Crystal; Symmetry; Case; lab value; Functional; Remark; Result
TiPt2Cu (101); P4/mmm, #123; -; -; r2SCAN+rVV10; -; work function φ 4.46 eV
LaAgTe2; P2/m, #10; -; -; r2SCAN+rVV10; -; computed electronic band gap 1.22 eV
magnesium metasilicate perovskite; -; -; MgSiO3 (Pbca): electronic permittivity = 2.76 (along a, 60 K, polarised infrared reflectance); DFT-r2SCAN; -; electronic contribution to the dielectric constant from r2SCAN 3.18
TiMoN2; P-6m2; -; -; DFT-r2SCAN; the magnetic order is undecided; "maximum atomic magnetic moment μ_max 0.16 μB; saturation magnetization 0.10 T; modulus of the electron spin polarization P(EF) 24 %; ferromagnetic stabilization energy relative to the lowest competing magnetic order 0.2 meV per magnetic atom"
KScSe2; R-3m, #166; -; -; r2SCAN+rVV10; -; net magnetization 0.00 μ_B/atom
ruthenium diselenide; Pa-3, #205; -; -; DFT-r2SCAN; -; incompressibility 149 GPa
ordered InAs0.5P0.5 (112); P-4m2, #115; -; -; DFT-r2SCAN; on (112), next to In and P; "dissociation barrier of adsorbed H2 (r2SCAN) 0.89 eV; energy barrier for dissociating gaseous H2 on the surface (r²SCAN) 0.843 eV; energy of dissociatively adsorbed H2 with adjacent fragments, using the r²SCAN functional -0.26 eV; ETS(H2 dissociation, r²SCAN) 0.84 eV"
Ti3SiO; Cmcm; (131) surface; -; DFT-r2SCAN; -; surface energy 1.94 J/m2
HfRhGe2; Pbam, #55; -; -; DFT-r2SCAN; -; "modulus of rigidity 71 GPa; Young modulus 186 GPa"
barium indium niobate (100); Fm-3m, #225; -; -; the study of adsorption in HSE06+D4 (starting from r2SCAN's structures); -; HSE06-D4 adsorption energy of CO -0.41 eV
Zr3PdC; Cmcm, #63; -; -; DFT-r2SCAN; -; "density 7.35 g/cm³; energy relative to competing phases -5 meV per atom; E_coh per atom 6.49 eV/atom; Fermi-level density of states 0.54 per eV per atom"
chalcopyrite silver aluminium diselenide; -; -; -; r2SCAN+rVV10; -; "DOS effective mass of electrons mde 0.17 m_0; m*_DOS,h 1.43 m_0; minimum interband spacing to the next-higher band over near-edge electron states 0.94 eV; smallest principal value of the conduction-band effective mass tensor 0.16 m_0; electron effective mass in the heaviest direction 0.17 m_0; energy separation between the CBM and the opposite-spin conduction band edge 0.00 eV"